Calculated properties

ScVO$_{4}$ in P2/c | PET-OMAD-S (machine-learned potential) | Hill shear modulus: 61.50 GPa | Hill-averaged Young's modulus: 163.6 GPa | total energy with respect to the I41/a structure: 18.24 meV per atom | polycrystalline Poisson's ratio ν (Hill average): 0.330 | longitudinal sound velocity v$_{l}$ (polycrystalline): 7.413 km/s | transverse sound velocity v$_{t}$ of the polycrystalline aggregate: 3.736 km/s
Mo$_{2}$PtNi in Pmm2 | EAM (force field) | Hill shear modulus: 16.37 GPa | Hill-averaged Young's modulus: 47.15 GPa | polycrystalline Poisson's ratio ν (Hill average): 0.441 | longitudinal sound velocity v$_{l}$ (polycrystalline): 3.514 km/s | transverse sound velocity v$_{t}$ of the polycrystalline aggregate: 1.146 km/s | Debye temperature from elastic wave velocities: 158.0 K
Hf$_{3}$WN$_{4}$ in Cmmm | MACE-MPA-0 (machine-learned potential) | Hill shear modulus: 113.8 GPa | Hill-averaged Young's modulus: 302.2 GPa | polycrystalline Poisson's ratio ν (Hill average): 0.328 | longitudinal sound velocity v$_{l}$ (polycrystalline): 5.586 km/s | transverse sound velocity v$_{t}$ of the polycrystalline aggregate: 2.828 km/s | Debye temperature from elastic wave velocities: 420.4 K
Y$_{4}$AgIn in P4/mmm | MACE-MPA-0 (machine-learned potential) | Hill shear modulus: 24.36 GPa | Hill-averaged Young's modulus: 62.87 GPa | elastic stiffness c11: 76.85 GPa | elastic stiffness c12: 24.78 GPa | elastic stiffness c13: 44.13 GPa | elastic stiffness c33: 73.29 GPa
Pb$_{3}$SnSe$_{4}$ in Cmmm | r²SCAN | Hill shear modulus: 30.11 GPa | Hill-averaged Young's modulus: 75.67 GPa | polycrystalline Poisson's ratio ν (Hill average): 0.256 | longitudinal sound velocity v$_{l}$ (polycrystalline): 3.485 km/s | transverse sound velocity v$_{t}$ of the polycrystalline aggregate: 1.994 km/s
ordered Mg$_{0.4}$Zn$_{0.6}$S$_{0.2}$Te$_{0.8}$ in R3m | MACE-MPA-0+D3(BJ) (machine-learned potential) | Hill shear modulus: 17.58 GPa | Hill-averaged Young's modulus: 47.17 GPa | elastic stiffness c11: 79.20 GPa | elastic stiffness c12: 38.30 GPa | elastic stiffness c13: 32.10 GPa | elastic stiffness c33: 84.54 GPa
Ti$_{2}$NbSi$_{2}$ in P4/mbm | SevenNet-l3i5 (machine-learned potential) | Hill shear modulus: 81.56 GPa | Hill-averaged Young's modulus: 209.1 GPa | elastic stiffness c11: 280.8 GPa | elastic stiffness c12: 127.8 GPa | elastic stiffness c13: 107.1 GPa | elastic stiffness c33: 211.9 GPa
ordered Ga$_{0.5}$Al$_{0.5}$BSb$_{2}$ in Cm | PET-MAD-S 1.6 (machine-learned potential) | Hill shear modulus: 48.06 GPa | Hill-averaged Young's modulus: 117.5 GPa | polycrystalline Poisson's ratio ν (Hill average): 0.223 | Vickers hardness predicted by an empirical model: 7.257 GPa | longitudinal sound velocity v$_{l}$ (polycrystalline): 4.979 km/s | transverse sound velocity v$_{t}$ of the polycrystalline aggregate: 2.974 km/s
ScAgPb in F$\bar{4}$3m | PET-MAD-S 1.6 (machine-learned potential) | Hill shear modulus: 27.96 GPa | Hill-averaged Young's modulus: 73.88 GPa | elastic stiffness c11: 90.45 GPa | elastic stiffness c12: 58.08 GPa | elastic stiffness c44: 40.32 GPa | polycrystalline Poisson's ratio ν (Hill average): 0.321
Ca2AuN in R-3m | MACE-MPA-0 (machine-learned potential) | Hill shear modulus: 26.64 GPa | Hill-averaged Young's modulus: 68.88 GPa | elastic stiffness c11: 87.10 GPa | elastic stiffness c12: 37.24 GPa | elastic stiffness c13: 37.41 GPa | elastic stiffness c33: 100.8 GPa
rock-salt BaO in Fm$\bar{3}$m | PBEsol | Hill shear modulus: 37.74 GPa | Hill-averaged Young's modulus: 97.56 GPa | elastic stiffness c11: 136.6 GPa | elastic stiffness c12: 49.22 GPa | elastic stiffness c44: 34.21 GPa | frequency of the highest optical mode at Γ in the computed cell: 168.2 cm^-1; vs lab value: shear modulus 35.37 GPa (rock salt, 298 K, adiabatic, Hill average of single-crystal constants, ultrasonic pulse), C11 122 GPa (cubic, single crystal, 298 K), C12 50 GPa (experimental value quoted from Madelung's handbook), C44 35.5 GPa (single crystal, 293 K, ultrasonic)
ordered ZrTiSi$_{0.5}$Ge$_{0.5}$ in Imma | PET-OMAD-S (machine-learned potential) | Hill shear modulus: 56.32 GPa | Hill-averaged Young's modulus: 146.2 GPa | frequency of the highest optical mode at Γ in the computed cell: 336.7 cm^-1 | alloy formation enthalpy from the P4/nmm parent compounds ZrTiSi and ZrTiGe: 0.089 meV per atom | polycrystalline Poisson's ratio ν (Hill average): 0.298 | longitudinal sound velocity v$_{l}$ (polycrystalline): 5.706 km/s